Rh3As2 (P-3m1, #164) by GGA-PBEsol → formation energy -0.31 eV atom⁻¹
BAl3N2As2 (Cm) by GGA-PBEsol → formation energy -0.55 eV atom⁻¹
SrZrP2O8 (P-3m1, #164) by SevenNet-0 (machine-learned potential) → formation energy -2.83 eV atom⁻¹
Pb2MnO3 (Immm, #71) by r2SCAN+rVV10 (remark: not the ground state) → formation energy -1.34 eV atom⁻¹
CuZr2Sb3 (P-4m2, #115) by GGA-PBEsol → formation energy -0.52 eV atom⁻¹
LaCu2Ag3 (P6/mmm, #191) by GGA-PBEsol → formation energy -0.11 eV atom⁻¹
Au2AsPO8 (C2, #5) by GGA-PBEsol → formation energy -1.07 eV atom⁻¹
Gd2MnNi2 (Immm) by MS-B86bl (remark: doubtful: it includes the strain energy of another functional's geometry) → formation energy -0.26 eV atom⁻¹
V6RuCo (Pm-3) by HSE → formation energy -0.20 eV atom⁻¹
Co2FeAl (P4/mmm, #123) by PET-OMat-S (machine-learned potential) → formation energy -0.33 eV atom⁻¹ [lab value: Co2FeAl (alloy, Pm-3m): formation enthalpy -90 kJ/mol, or -0.2332 eV/atom (298 K, high-temperature direct synthesis calorimetry)]
TiNi3In2 (P4/mmm, #123) by GGA-PBEsol → formation energy -0.28 eV atom⁻¹
Ca2SrSn2O7 (I4/mmm, #139) by GGA-PBEsol → formation energy -2.36 eV atom⁻¹
Ag8Ge (I4/mmm, #139) by HSE → formation energy 0.05 eV atom⁻¹
In2S2Te (I41md, #109) by PET-OMAD-S (machine-learned potential) → formation energy -0.45 eV atom⁻¹
YScAlN3 (P3m1) by PET-OMat-S (machine-learned potential) → formation energy -1.52 eV atom⁻¹
ErZnAsO (R-3m, #166) by SevenNet-0 (machine-learned potential) → formation energy -1.83 eV atom⁻¹
FeIn (P6/mmm, #191) by SevenNet-0 (machine-learned potential) → formation energy 0.12 eV atom⁻¹
NaLiGa2Te4 (I-4, #82) by GGA-PBEsol → formation energy -0.54 eV atom⁻¹
Nb4Rh (R-3m, #166) by vdW-DF-C09 (remark: doubtful: it includes the strain energy of another functional's geometry) → formation energy -0.16 eV atom⁻¹
BaLa3Pd (Pm-3m, #221) by PET-OMat-S (machine-learned potential) → formation energy -0.17 eV atom⁻¹
LaSiAl3 (I4mm, #107) by GGA-PBEsol → formation energy -0.39 eV atom⁻¹
Cu2InBSe4 (I-4, #82) by r²SCAN → formation energy -0.35 eV atom⁻¹
ZrP2O6F2 (P-3m1, #164) by vdW-DF-cx → formation energy -2.67 eV atom⁻¹
PtZn2 (I4/mmm, #139) by rMS-RPBEl (remark: doubtful: it includes the strain energy of another functional's geometry) → formation energy -0.33 eV atom⁻¹